{"formula": "KAg3Br4", "sg": "Pm-3m", "xc": "PBEsol", "volume [Å³ per atom]": 25.1}
{"formula": "AuIn₂", "sg": "Fm3̄m, cubic", "case": "P = 8 GPa", "xc": "PBEsol", "volume [Å³ per atom]": 21.3, "lab value": "AuIn2 (Fm-3m) at ambient pressure: volume 22.91 Å³/atom (diffraction)"}